When orthorhombic TlSbO₄ in Cmmm, orthorhombic is calculated with r2SCAN+rVV10, the theoretical minimum direct band gap is 0.37 eV.
When monoclinic CsHP₂O₆ in C2, monoclinic is calculated with DFT (r2SCAN), the density is 3.10 g/cm3, the ΔE vs. competing phases is -35 meV per atom and the E_coh per atom is 4.87 eV per atom.
We ran DFT (r2SCAN) on cubic SrYb in Fd3̄m, cubic and found that its net magnetic moment μ is 0.00 μB per atom.
When trigonal LiBaPO₄ in P31c, trigonal is calculated with DD-r2SCANH with spin-orbit coupling, the Eg^dir − Eg (DD-r2SCANH) is 0.00 eV.
When tetragonal NaNiAs in P4/nmm, tetragonal is calculated with r2SCAN+rVV10, the formation enthalpy is -0.41 eV per atom.
When trigonal WMo₂Br₁₂ in P3̄1m, trigonal is calculated with r2SCAN+rVV10, the maximum local moment m_max is 2.10 μB, the saturation magnetisation μ_0M_s is 0.00 T and the energetic preference for ferromagnetism over the lowest-lying alternative ordering is -54 meV per magnetic atom.
When YCu4AuS4 in C2/c is calculated with DFT-PBE, the formation enthalpy is -0.61 eV per atom.
We ran DFT (r2SCAN) on triclinic Mo₃S₄ in P1̄, triclinic and found that its atomic volume is 16.3 Å³/atom. In the lab, Mo3S4 (R-3) shows a volume of 18.99 Å³/atom (diffraction).
When trigonal Ba₃Tb₈C₄Cl₁₄ in P3̄, trigonal is calculated with hybrid DFT (HSE06) (remark: 4f levels left out), the theoretical minimum direct band gap is 1.58 eV.
We ran DFT (r2SCAN) on orthorhombic Pd₂F₅ in C222₁, orthorhombic and found that its maximum local moment m_max is 1.31 μB and its saturation magnetisation μ_0M_s is 0.00 T.
When spinel ZnSc₂S₄ is calculated with r2SCAN+rVV10, the net magnetic moment μ is 0.00 μB per atom.
When monoclinic LaSBr in P2₁/c, monoclinic is calculated with hybrid DFT (HSE06), the theoretical bandgap is 3.68 eV.
We ran hybrid DFT (HSE06) on monoclinic LuHfNS₂ in P2₁/c, monoclinic and found that its theoretical bandgap is 2.87 eV.
When ThIr2Si2 in I4/mmm is calculated with DFT-PBEsol, the formation enthalpy is -1.09 eV per atom.
We ran DFT (r2SCAN) on triclinic Y₄MnFe₃O₁₂ in P1̄, triclinic and found that its spin polarisation of the current along its most favourable direction is 0.0 %, its largest altermagnetic band splitting is 0.00 eV and its avg. altermagnetic splitting ΔE_avg is 0.000 eV.
We ran DFT (r2SCAN) on Gd(SeO3)Cl in Pnma and found that its theoretical bandgap is 4.56 eV.
When tetragonal Rb₅OCl₃ in P4/mmm, tetragonal is calculated with hybrid DFT (HSE06), the theoretical minimum direct band gap is 1.59 eV.
We ran DFT (r2SCAN) on orthorhombic Sc₂Si₂B in Immm, orthorhombic and found that its formation enthalpy is -0.42 eV per atom.
We ran DFT (r2SCAN) on rhombohedral Li₂C₃Se in R32, rhombohedral and found that its shear modulus G is 40.3 GPa and its Young's modulus E is 98.5 GPa.
We ran DFT-PBE on SrRe4Si2 in Cmmm (no spin) and found that its formation enthalpy is -0.21 eV per atom.
When monoclinic FeMoCl₆ in P2, monoclinic is calculated with r2SCAN+U+rVV10, the atomic volume is 22.2 Å³/atom.
We ran DFT (r2SCAN) on hexagonal LaRhIn in P6̄2m, hexagonal and found that its shear modulus G is 25 GPa and its Young's modulus E is 68 GPa.
We ran hybrid DFT (HSE06) on orthorhombic Na₂CaS₂ in Pbcn, orthorhombic and found that its theoretical minimum direct band gap is 3.81 eV.
When hexagonal Cs₃CoI₅ in P6₃, hexagonal is calculated with DFT-PBE, the atomic volume is 53.8 Å³/atom. As measured, Cs3CoI5 (Pnma) has a volume of 47.30 Å³/atom (diffraction).
When cubic LiFeO₂ in Fd3̄m, cubic is calculated with r2SCAN+U, the ΔE vs. competing phases is 28 meV per atom.
We ran r2SCAN+D4 on SbBr3Cl2 in P63/mmc and found that its atomic volume is 35.2 Å³/atom.
We ran vdW-DF-cx on matlockite-type BiOI and found that its atomic volume is 24.2 Å³/atom. As measured, it has a volume of 24.34 Å³/atom (295 K, diffraction).
When tetragonal BeP₂O₆ in I4̄2d, tetragonal is calculated with DFT-PBE, the formation enthalpy is -2.30 eV per atom.
When TiNiP in Pnma is calculated with DFT (r2SCAN), the shear modulus G is 106 GPa and the Young's modulus E is 271 GPa.
We ran DFT (r2SCAN) on LiOsSn4 in I4/mcm and found that its theoretical bandgap is 0.00 eV.
When CaSiN2 in I-42d is calculated with hybrid DFT (HSE06), the theoretical bandgap is 5.41 eV. In experiments on CaSiN2 (Pbca), the optical gap is 4.5 eV (at an unstated temperature, by diffuse reflectance).
We ran DFT (r2SCAN) on tetragonal BaRu₂Si₂ in I4/mmm, tetragonal and found that its density is 6.35 g/cm3, its ΔE vs. competing phases is 33 meV per atom, its E_coh per atom is 5.48 eV per atom and its electronic density of states at the Fermi level N(EF) is 0.33 per eV per atom.